Simulation summary

[SCAN] B20 CoSi (P213): volume per atom = 10.4 Å³ per atom
[rigid-ion Morse (force field)] h-magnesium oxide, under 16 GPa: lowest ω_opt(Γ) (< 0 if imaginary) = 263.9 cm⁻¹
[DFT (PBEsol)] ordered In0.75Al0.25P (P3m1, no. 156): K_0 = 71 GPa
[GFN1-xTB (tight binding)] SiGe (P-6m2), +2.4% biaxial strain in the (10-10) plane: elastic strain energy = 12.02 meV per atom, average in-plane stress (tensile positive) = 3.349 GPa
[LDA (VWN)] CuPt-ordered GaP0.5As0.5, biaxially strained by +2% in the (0001) plane, cell otherwise fixed: theoretical band gap E_g = 0.54 eV [lab value: unstrained GaP0.5As0.5 (alloy, F-43m): band gap = 2.0 eV (300 K)]
[DFT-LDA] Au2O2Se (I4/mmm, no. 139): E_f = 0.32 eV atom⁻¹
[revPBE] Ni2WSn (Fm-3m, no. 225), in the Ni2MnSn lattice: theoretical band gap E_g = 0.00 eV
[WC] SnWS2Se2, freestanding sheet: D(E) averaged from about 0.2 eV below to about 0.2 eV above E_F = 0.318 states/eV per atom
[DFT (PBEsol)] B27 titanium monosilicide, under 5 GPa: D(E) averaged from about 0.2 eV below to about 0.2 eV above E_F = 0.298 states/eV per atom
[DFT (PBE)] AgBP2S6, sheet, -0.75% biaxial strain in its plane: IP = 5.70 eV
[SevenNet-l3i5 (machine-learned potential)] nickel disilicide (Fm-3m, no. 225): E_f = -0.36 eV atom⁻¹ [lab value: formation enthalpy = -92.9 kJ/mol (298 K)]
[DFT (PBE)] La2ScFeO6 (P-6m2, no. 187) (remark: not the ground state): volume per atom = 14.8 Å³ per atom
[DFT (PBEsol)] Cs2PbGeCl6 (Fm-3m, no. 225): a-axis length = 10.83 Å, density = 3.969 g cm⁻³, mean nearest-neighbour (NN) spacing = 2.869 Å
[DFT (PBE)] wurtzite zinc selenide (P63mc, no. 186), -3% isotropic strain within the (0001) plane: perpendicular strain ε_⊥ along the (0001) normal = 1.807 %
[r2SCAN meta-GGA] potassium iron(II) fluoride (P4/mmm, no. 123), under 1.5 GPa (remark: doubtful): D(E) averaged from about 0.4 eV below to about 0.4 eV above E_F = 0.673 states/eV per atom
[PET-OMat-S (machine-learned potential)] ScZrPd4 (F-43m, no. 216): shear modulus (VRH average) = 60.38 GPa, Hill-averaged Young's modulus = 159.5 GPa, elastic modulus C11 = 199.8 GPa, elastic modulus C12 = 122.7 GPa, elastic modulus C44 = 81.64 GPa